DFT results

MACE-MPA-0 (machine-learned potential) gives GaCdAuTe₃ [P1] a volume of 33 Å³/atom.
r2SCAN+rVV10 gives CaMg5Se6 [C2/m] (-0.5% biaxial strain in the (100) plane) a volume of 21 Å³/atom.
r2SCAN gives Zn5Se3STe [Cm] (-1% biaxial strain in the (001) plane) a volume of 23 Å³/atom.
PET-OMAD-S (machine-learned potential) predicts that Sn₂Zn₄Cd₃Mg₃ [I4/mmm] has a volume of 19 Å³/atom.
MS-PBEl predicts that WTa₅ [P4/mmm] has a volume of 17 Å³/atom.
PET-OMat-S (machine-learned potential) gives Sc4SiGeS2 [I-4m2] a volume of 19 Å³/atom.
r2SCAN predicts that Ba3MoO6 [C2/m] has a volume of 17 Å³/atom.
PBEsol predicts that L12 Fe₃Ge (uniaxially strained by -3% along [111]) has a volume of 11 Å³/atom. In the lab, unstrained Fe3Ge (P63/mmc) shows a volume of 12.21 Å³/atom (diffraction).
PBEsol gives CuPt₂Nb [P4/mmm] a volume of 15 Å³/atom.
rVV10 gives Zr₃SnS₈ [C2/m] a volume of 23 Å³/atom.
HSE06 gives β-AgMgSb (biaxially strained by +0.75% in the (100) plane) a volume of 22 Å³/atom. In the lab, unstrained AgMgSb (I-4c2) shows a volume of 22.27 Å³/atom (diffraction).
SevenNet-0 (machine-learned potential) gives SnCa₂Se₄ [Pbam] a volume of 27 Å³/atom.
HSE06 gives Ga₂AuPt₃Mg₄ [C2] (biaxially strained by +2% in the (001) plane) a volume of 18 Å³/atom.
PBEsol gives ordered AlP₀.₅Sb₀.₅ [Pmc2₁] (uniaxially strained by -1.2% along [001]) a volume of 24 Å³/atom.
r2SCANh+SOC predicts that ZnHgCd₂STe₃ [Amm2] has a volume of 31 Å³/atom.
optB88-vdW gives gamma-TiCu [P4/nmm] (-1.2% biaxial strain in the (100) plane) a volume of 14 Å³/atom. Experiment gives unstrained TiCu (P4/nmm) a volume of 14.22 Å³/atom (diffraction).
AM05 gives rock-salt SrSe (biaxially strained by -2.4% in the (001) plane) a volume of 29 Å³/atom. In experiments on unstrained SrSe (Fm-3m), the volume is 30.23 Å³/atom (diffraction).
PET-OMAD-S+D3(BJ) (machine-learned potential) predicts that Br₄I₃Cl [Imm2] has a volume of 31 Å³/atom.
AM05 predicts that CuScY [I4mm] has a volume of 22 Å³/atom.
r2SCAN predicts that BaPdNiGa [R3m] has a volume of 22 Å³/atom.
HISS+SOC predicts that ZnCu₂Cl₄ [I4̄2m] has a volume of 23 Å³/atom.
HSE06 predicts that clausthalite (PbSe) (uniaxially strained by -2.4% along [111]) has a volume of 29 Å³/atom. In experiments on unstrained PbSe (Fm-3m), the volume is 28.67 Å³/atom (298 K, diffraction).
MS2 gives PbGe₈Si₃ [P3m1] (under an applied pressure of 4 GPa) a volume of 22 Å³/atom.
HSE06 predicts that GeSe2 [P3121] has a volume of 28 Å³/atom.
MACE-MPA-0 (machine-learned potential) gives CuNbVO6 [P1] a volume of 14 Å³/atom.
PBEsol gives Au₂B [Pnnm] a volume of 15 Å³/atom.
r2SCAN predicts that Nb₂TiSi₂C₅ [P3m1] has a volume of 12 Å³/atom.
optB88-vdW predicts that CaMgAgY [F-43m] (+3.6% uniaxial strain along [110]) has a volume of 26 Å³/atom.
PBEsol gives ordered Sr₀.₅Ca₀.₅Br [R3̄m] (uniaxially strained by +1.5% along [11̄00]) a volume of 38 Å³/atom.
rev-vdW-DF2 gives ordered Ba₀.₈Sr₀.₂Te [R3̄m] (uniaxially strained by +2.4% along [0001]) a volume of 42 Å³/atom.
optB88-vdW gives chalcopyrite CdGeP2 [I-42d] (-1% uniaxial strain along [001]) a volume of 23 Å³/atom. When unstrained CdGeP2 (I-42d) is measured, the volume is 22.15 Å³/atom (diffraction).
PBEsol gives VHf₃C₄ [Pm3̄m] a volume of 11 Å³/atom.